Calculated properties

When a two-dimensional (2D) nanosheet of BiSbTe<sub>3</sub> is calculated with DFT (PBEsol), the CBM depth below vacuum is 4.38 eV.

We ran DFT (PBEsol) on Al<sub>3</sub>C<sub>4</sub>GaLi<sub>4</sub> (space group P-43m) and found that its effective mass of electrons is 0.34 m0.

We ran PET-OMAD-S (machine-learned potential) on Pb<sub>2</sub>SSe<sub>3</sub>Sn<sub>2</sub> (space group I4/mmm) (remark: doubtful: the cell and its end members may not have kept one structure) and found that its energy of mixing ΔE<sub>mix</sub> (reference states: SnPbSe<sub>2</sub> and SnPbS<sub>2</sub>, both in space group P4/mmm) is 3.126 meV atom⁻¹.

When a thin film exposing the (11-20) face of B<sub>2</sub>Sc (thickness ~8 Å, Y replacing the outermost Sc atoms) is calculated with DFT (PBEsol), the workfunction is 2.89 eV.

When B<sub>4</sub>CoCr<sub>3</sub>FeMo (space group Pm) is calculated with DFT (PBE), the average DOS within approximately ±0.4 eV of the Fermi level is 0.839 states/eV per atom, the spin polarization ratio near the Fermi energy is -2.82 %, the largest on-site spin moment is 1.652 Bohr magnetons and the energy of mixing ΔE<sub>mix</sub> (reference states: Mo<sub>4</sub>FeCoB<sub>4</sub> and Cr<sub>4</sub>FeCoB<sub>4</sub>, both in space group P4/m) is 18.73 meV atom⁻¹.

We ran r²SCAN+SOC on Se substituting for N in theta-TaN (space group P-6m2) (1 in 18) and found that its average DOS within approximately ±0.4 eV of the Fermi level is 0.085 states/eV per atom.

We ran HSE06@PBE on K2S (space group Fm-3m) and found that its computed bandgap energy is 3.56 eV.

We ran DFT (PBEsol) on a substitutional nickel impurity at the titanium site (Ni<sub>Ti</sub>) (site 1 of 3) in Ba<sub>2</sub>O<sub>9</sub>SrTi<sub>3</sub> (space group P4mm) (1 in every 6 substituted) and found that its a-axis length is 3.927 Å, its c-axis lattice parameter is 11.75 Å, its doped-site bond distance d<sub>avg</sub>, averaged over the 6 nearest neighbours is 1.924 Å and its change in average atomic volume is -2.358 %.

We ran DFT (PBE) on IrPd2NiGe2 (space group P-4m2) and found that its a-axis length is 3.727 Å, its c-axis lattice parameter is 6.432 Å, its mass density is 11.32 g/cm^3, its average nearest-neighbor distance ⟨d<sub>NN</sub>⟩ is 2.453 Å and its shortest interatomic distance d<sub>min</sub> is 2.452 Å.

When a substitutional aluminum impurity at the silicon site (Al<sub>Si</sub>) in orthorhombic PtSi (space group Pnma) (1 in every 16 substituted) is calculated with DFT (PBE), the a-axis length is 5.658 Å, the lattice parameter b is 3.623 Å, the c-axis lattice parameter is 6.012 Å, the doped-site bond distance d<sub>avg</sub>, averaged over the 8 nearest neighbours is 2.662 Å and the change in average atomic volume is 0.175 %.

Experiment gives AlN (P63mc) an electron affinity of 1.9 eV. We ran DFT-LDA on the (110) surface of 3C-AlN (slab thickness = 13.9 Å) and found that its CBM depth below vacuum is 3.12 eV.

We ran rev-vdW-DF2 on a sheet of FeAlO2Cl2 (space group Pmm2) (1 layer) (remark: not the ground state; doubtful) and found that its cleavage energy is 0.22 J m-2.

When the (001) surface of Al<sub>2</sub>Cu<sub>3</sub> (space group C2/m) (slab thickness = 12.9 Å) is calculated with DFT (PBE), the average DOS within approximately ±0.2 eV of the Fermi level is 0.309 states/eV per atom.

When GeSi<sub>2</sub>Sn (space group P31m) is calculated with r²SCAN+rVV10, the formation energy from the elements is 0.09 eV atom⁻¹.

When the (010) surface of AlTi (space group C2/m) (slab thickness = 7.3 Å) is calculated with r2SCAN meta-GGA, the average DOS within approximately ±0.2 eV of the Fermi level is 0.837 states/eV per atom.

When the (010) surface of gamma-TeO2 (space group P212121) (7.7 Å film) is calculated with HSE06@PBE, the ionization potential is 6.83 eV.

When the (001) surface of K2NiF4-type Ba2RuO4 (space group I4/mmm) (6.7 Å film) is calculated with DFT-LDA, the workfunction is 2.30 eV.

We ran MACE-MPA-0+D3(BJ) (machine-learned potential) on a two-dimensional (2D) nanosheet of Sb<sub>2</sub>SeTe<sub>2</sub> (space group R3m) (1L) and found that its formation energy from the elements is -0.09 eV atom⁻¹.

When the (10-10) surface of ThNiIn (space group P-62m) (6.3 Å film) is calculated with r2SCAN meta-GGA, the specific surface energy is 1.52 J m-2.

We ran HSE06@PBE on the (110) surface of HfSnS4 (space group Imma) (7.7 Å film) and found that its ionization potential is 6.75 eV.

When a neutral nitrogen-site vacancy (V<sub>N</sub>) (next to 3 Al and 1 Ga) in AlGaN<sub>2</sub> (space group R3m) (28-site supercell, all Δμ = 0 relative to the elemental phases) is calculated with r2SCAN meta-GGA, the defect formation enthalpy ΔH<sub>f</sub> is 5.82 eV.

We ran r2SCAN meta-GGA on a neutral C vacancy (next to 6 Nb) in HfNb3C4 (space group R-3m) (32-atom cell) and found that its average DOS within approximately ±0.4 eV of the Fermi level is 0.302 states/eV per atom.

We ran revTPSS on the (001) surface of monoclinic AgO (slab thickness = 10.7 Å) (remark: doubtful: it includes the strain energy of another functional's geometry) and found that its specific surface energy is 0.89 J m-2.

When the (010) surface of Al<sub>6</sub>NbTa (space group C2/m) (slab thickness = 9.6 Å) is calculated with DFT-LDA, the computed bandgap energy is 0.00 eV.

When Cr<sub>2</sub>N<sub>5</sub>Ti<sub>2</sub>Zr (space group R3m) is calculated with DFT (PBE), the average DOS within approximately ±0.4 eV of the Fermi level is 0.392 states/eV per atom, the spin polarization ratio near the Fermi energy is 11.92 % and the largest on-site spin moment is 2.352 Bohr magnetons.

We ran DFT (PBEsol) on a neutral selenium-site vacancy (V<sub>Se</sub>) (next to 2 Bi and 1 Sb) in a sheet of BiSbSe<sub>2</sub>Te (20 atoms/cell) and found that its CBM depth below vacuum is 4.67 eV.

When the (11-20) surface of Al<sub>3</sub>AsPSb (space group P3m1) (slab thickness = 6.2 Å) is calculated with DFT (PBE), the specific surface energy is 0.65 J m-2.

Experimentally, Sb2Se3 (Pnma) has a formation enthalpy of -128 kJ/mol (at 298.15 K, by direct synthesis calorimetry). When Sb<sub>2</sub>Se<sub>3</sub> (space group Pnma) is calculated with PET-OMAD-S+D3(BJ) (machine-learned potential), the formation energy from the elements is -0.25 eV atom⁻¹.

In experiments on bulk Sn (α, Fd-3m), the band gap is 0.0 eV (300 K). When the (0001) surface of lonsdaleite-type Sn (7.6 Å layer with hydrogen surface passivation) is calculated with vdW-DF-C09, the computed bandgap energy is 0.21 eV.

We ran HSE06+D3(BJ) on Al<sub>5</sub>As<sub>2</sub>In<sub>3</sub>P<sub>3</sub>Sb<sub>3</sub> (space group Pm) (remark: doubtful: it includes the strain energy of another functional's geometry) and found that its energy of mixing ΔE<sub>mix</sub> (reference states: In<sub>8</sub>P<sub>3</sub>As<sub>2</sub>Sb<sub>3</sub> and Al<sub>8</sub>P<sub>3</sub>As<sub>2</sub>Sb<sub>3</sub>, both in space group Pm) is 12.82 meV atom⁻¹.

When the (110) surface of TaVC2 (space group P4/mmm) (10.8 Å film) is calculated with revPBE+SOC, the computed bandgap energy is 0.00 eV.

When the (11-20) surface of AlFHfN<sub>2</sub> (space group P-6m2) (slab thickness = 8.3 Å) is calculated with optB88-vdW (remark: doubtful: it includes the strain energy of another functional's geometry), the specific surface energy is 1.45 J m-2.